First-principles data

Calculations on an ultrathin sheet of MgI2O6 (space group P3, trigonal) (1-layer slab) with PBE+D3(BJ) (remark: doubtful) yield a calculated band gap Eg of 2.94 eV.

Calculations on magnesium cadmium mercury selenide (MgCd2HgSe4) (space group Pmm2, orthorhombic) with HSE06@PBE yield a calculated band gap Eg of 1.24 eV.

With PBE+D3, we obtain for the Lu-In compound LuIn3 (space group Pm-3m, cubic) a calculated band gap Eg of 0.00 eV. Measurements on LuIn3 (Pm-3m) find a band gap of 0 eV (AuCu3 type, a metal, no gap).

With r²SCAN, we obtain for gadolinium indium nitride (Gd3InN) (space group Pm-3m, cubic) a calculated band gap Eg of 0.00 eV.

With r²SCAN, we obtain for the (11-20) surface of Ga2PSb (space group P3m1) (8.1 Å film) a calculated band gap Eg of 1.30 eV.

With PBE, we obtain for the (110) surface plane of ruthenium cobalt silicide (RuCoSi4) (space group C2/m, monoclinic) (slab thickness = 7.1 Å) a calculated band gap Eg of 0.00 eV.

With HSEsol, we obtain for the (010) surface plane of barium silver tin sulfide (BaAg2SnS4) (space group I222, orthorhombic) (slab thickness = 3.6 Å) a calculated band gap Eg of 3.07 eV. As measured, bulk BaAg2SnS4 (I222) has a band gap of 1.77 eV (powder, UV-Vis-NIR diffuse reflectance).

Calculations on the (11-20) surface of Cd2ZnTe3 (space group P3m1) (4.6 Å film) with AM05 yield a calculated band gap Eg of 2.31 eV.

Calculations on the (11-20) surface plane of sodium bismuth sulfide (NaBiS2) (space group R-3m, rhombohedral) (slab thickness = 12.0 Å) with HSE06 yield a calculated band gap Eg of 2.36 eV. In the lab, NaBiS2 (alloy, Fm-3m) shows a band gap of 1.4 eV (nanostructure, optical absorption).

Calculations on the (11-20) surface of CdHgZn2S4 (space group P3m1) (3.9 Å film) with r²SCAN yield a calculated band gap Eg of 2.77 eV.

Calculations on indium aluminum arsenide (InAl3As4) (space group Cc, monoclinic) with PBEsol yield a calculated band gap Eg of 1.22 eV.

Calculations on TaMoGe2Si2 (space group I4_1md, tetragonal) with AM05 yield a calculated band gap Eg of 0.00 eV.

With GW (G0W0 from PBE), we obtain for GaAl2P3 (space group Imm2) a calculated band gap Eg of 2.23 eV.

With HSE06@PBE, we obtain for the (110) surface plane of rock-salt KCl (slab thickness = 8.8 Å) a calculated band gap Eg of 5.62 eV. Experimentally, bulk KCl (NaCl type, Fm-3m) has a band gap of 8.5 eV.

With PBE, we obtain for Sn2GeSiO8 (space group P-1) a calculated band gap Eg of 1.61 eV.

Calculations on the (010) surface plane of Ge2STe (space group Cm, monoclinic) (slab thickness = 4.0 Å) with PBE0@PBE yield a calculated band gap Eg of 2.12 eV.